DFT results

| Crystal | Symmetry | System | Method | Remark | Conduction band minimum below the vacuum level [eV] | experimental value |
|---|---|---|---|---|---|---|
| MgSn3O4 | Pmm2, no. 25 | nanosheet, 2 layers | HSE06@PBE | doubtful | 3.6 | - |
| YScInN3 | P3m1 | (11-20) surface, 8.4 Å film | PBE | - | 2.8 | - |
| β-InSe | P63/mmc | sheet, 2 layers | PBE+D3(BJ) | - | 4.6 | InSe (layered, R3m): electron affinity = 4.45 eV (few layers) |
| phenacite-type trigermanium tetranitride | - | (0001)-oriented surface, 7.7 Å film | HSE06 | - | 4.8 | - |
| MgZnF4 | Cmmm, no. 65 | (100)-oriented surface, 6.7 Å film | PBE0@PBE | - | 4.0 | - |
| LiSbF2Br2 | Pmn21 | (100) surface, 7.8 Å film | rSCAN | - | 3.5 | - |
| zinc-blende HgSe | F-43m | (110) surface, 6.6 Å film | RPBE | - | 4.4 | - |
| BaCd2P2 | P-3m1, no. 164 | (11-20)-oriented surface, 8.9 Å film | PBEsol | - | 3.2 | - |
| rutile magnesium difluoride | - | (001)-oriented surface, 7.5 Å film | PW91 | - | 1.8 | - |
| Ga3P2As | Cmc2_1, no. 36 | (110)-oriented surface, 3.8 Å film | PBEsol | - | 3.7 | - |
| HfSSe | P3m1, no. 156 | nanosheet, 3 layers | r²SCAN+rVV10 | doubtful | 5.1 | - |
| Ga2AlAs2Sb | P3m1 | (11-20) surface, 6.2 Å film | HSE06 | - | 4.6 | - |
| GaAlN2 | - | (100)-cut slab, about 10 Å thick ({11-20} on the underlying hexagonal axes), with Sc for the outermost Al | PBE | - | 2.3 | - |
| gallium monosulfide | - | nanosheet | PBE | - | 3.8 | - |
| ZrSnS4 | - | (110) film, about 8 Å thick ({100} on the underlying cubic axes) | PBE | - | 5.2 | - |
| MgCdTe2 | R3m, no. 160 | (11-20)-oriented surface, 7.0 Å film | PBEsol | - | 3.5 | - |
| GaAlP2 | R3m | (11-20) surface, 7.8 Å film | PBE | - | 4.2 | - |
| Zn2SO | Cm, no. 8 | (010)-oriented surface, 10.4 Å film | PBE | - | 4.1 | - |
| Sb4Se3Te3 | C2/m, no. 12 | nanosheet, 2 layers | PBE+D3(BJ) | - | 4.6 | - |
| In3Al2NAs4 | R3m, no. 160 | (010)-oriented surface, 6.0 Å film | PBE+D4 | - | 4.6 | - |
| Al3NPAs | P3m1, no. 156 | (11-20)-oriented surface, 7.3 Å film | LDA | - | 4.3 | - |
| orthorhombic germanium(II) selenide | - | nanosheet, 4 layers | r²SCAN+rVV10 | - | 3.7 | GeSe (Pnma): electron affinity = 4.27 eV (ionisation energy less the band gap) |
| Cd4SSe3 | Cm | (010) surface, 10.6 Å film | revPBE+D3(BJ) | - | 4.1 | - |
| zinc tin trioxide | C2/m, no. 12 | (001)-oriented surface, 7.5 Å film | PBEsol | - | 6.0 | - |